DFT results

DFT (PBEsol) predicts that SnBa5S6 (space group C2/m) has a computed minimum direct band gap of 1.917 eV. hybrid DFT (HSE06) gives HfCu2SSe2 (space group C2/m) (-1.2% uniaxial strain along [010]) a computed minimum direct band gap of 1.597 eV, an E_strain of 1.204 meV per atom and a longitudinal stress in uniaxial tension (+) or compression (−) of -1.591 GPa. DFT (PBEsol) gives Cd2BaP2 (space group P-3m1) (-3% biaxial strain in the (11-20) plane) a computed minimum direct band gap of 0.811 eV. In the lab, unstrained Cd2BaP2 (P-3m1) shows a band gap of 1.46 eV (powder, photoluminescence). TPSS predicts that Sr2SnO4 (space group P42/ncm) (-0.5% uniaxial strain along [001]) has a computed minimum direct band gap of 3.177 eV. When unstrained Sr2SnO4 (Cmce) is measured, the optical gap is 4.6 eV (roughly, at an unstated temperature, by optical absorption). hybrid DFT (HSE06) predicts that Na4TeO5 (space group I4) (on the lattice of Ag4TeO5) has a computed minimum direct band gap of 3.562 eV. hybrid DFT (HSE06) gives Zn5PbSe2Te4 (space group P3m1) a computed minimum direct band gap of 1.312 eV. HSE12s gives InGa2Al2P5 (space group C2221) a computed minimum direct band gap of 2.267 eV. r2SCAN+D3(BJ) predicts that Sb2Te3 (space group Fmm2) has a computed minimum direct band gap of 0.241 eV. DFT (r2SCAN) predicts that α-silver aluminum oxide (+1.5% uniaxial strain along [11-20], other dimensions held) has a computed minimum direct band gap of 3.346 eV. hybrid DFT (HSE06) predicts that Ca4Sb2S (space group I4/mmm) has a computed minimum direct band gap of 1.804 eV and a directionally averaged hole effective mass (harmonic mean) of 0.311 m_e. hybrid DFT (HSE06) gives Cd3PbSeTe3 (space group Pmm2) (-0.5% biaxial strain in the (001) plane) a computed minimum direct band gap of 2.245 eV, an E_strain of 0.234 meV per atom and a mean biaxial stress (tension positive) of -0.158 GPa. evGW0@r2SCAN gives SnSi4O9 (space group C2) (at 3 GPa) a computed minimum direct band gap of 5.586 eV. DFT-LDA gives AgCsS3 (space group C2/c) (+1% biaxial strain in the (001) plane) a computed minimum direct band gap of 1.687 eV. PBE0 gives Ba2ScTaO6 (space group P4/mmm) (-1.5% uniaxial strain along [001]) a computed minimum direct band gap of 3.213 eV. Experimentally, unstrained Ba2ScTaO6 (Fm-3m) has a band gap of 4.66 eV (powder, diffuse reflectance). r2SCAN0 predicts that silver gallium ditelluride (AgGaTe2) (space group P-4m2) has a computed minimum direct band gap of 1.429 eV. Measurements on AgGaTe2 (chalcopyrite, I-42d) find a band gap of 1.32 eV (direct). HSE12s gives C3H9ClSi (space group P21/m) a computed minimum direct band gap of 7.322 eV. r2SCANh gives magnesium dicarbide (MgC2) (space group P4_2/mnm) (+3% biaxial strain in the (100) plane, other dimensions held) a computed minimum direct band gap of 4.088 eV. GW (G₀W₀@PBE) predicts that wurtzite AlAs (space group P63mc) (-2% uniaxial strain along [0001]) has a computed minimum direct band gap of 2.211 eV. As measured, unstrained AlAs (zincblende, F-43m) has a smallest direct gap of 3.02 eV (300 K). DFT (PBEsol) predicts that Ge2SnSiO8 (space group Pmmm) has a computed minimum direct band gap of 1.500 eV. evGW@r2SCAN gives TlKO (space group C2/m) (-2.4% uniaxial strain along [010]) a computed minimum direct band gap of 3.123 eV. r2SCAN+D3(BJ) predicts that ordered MgSe0.125Te0.875 (space group Fmm2) (-0.75% biaxial strain in the (100) plane) has a computed minimum direct band gap of 2.950 eV. r2SCANh gives C4H20Cl6Ir2O6 (space group P-1) (-0.8% biaxial strain in the (001) plane) a computed minimum direct band gap of 3.432 eV. r2SCAN0 predicts that Cd3STe2 (space group Imm2) has a computed minimum direct band gap of 2.376 eV. WC predicts that Ca3AsClBr2 (space group P4/mmm) has a computed minimum direct band gap of 1.596 eV. hybrid DFT (HSE06) predicts that PbZnSSe (space group R3m) has a computed minimum direct band gap of 1.660 eV. LC-ωPBE predicts that gamma-Ta2Ba4O9 (space group P6_3/m) has a computed minimum direct band gap of 11.06 eV. DFT-LDA gives C6H10N2O4 (space group Ibam) (at 4.5 GPa) a computed minimum direct band gap of 1.447 eV. DFT (r2SCAN) predicts that YLiCs2I6 (space group Fm-3m) (+2% uniaxial strain along [110]) has a computed minimum direct band gap of 3.428 eV. MN15-L predicts that Ti2HfS6 (space group P-31m) has a computed minimum direct band gap of 1.311 eV. GW (G₀W₀@HSE06) gives CuNCO (space group P2_1/m) a computed minimum direct band gap of 5.186 eV. r2SCAN+D3(BJ) gives Cu2ZnCdGa2S6 (space group P1) (+2.4% biaxial strain in the (001) plane) a computed minimum direct band gap of 0.766 eV. DFT (PBEsol) gives Pb7STe6 (space group R-3m) a computed minimum direct band gap of 0.545 eV.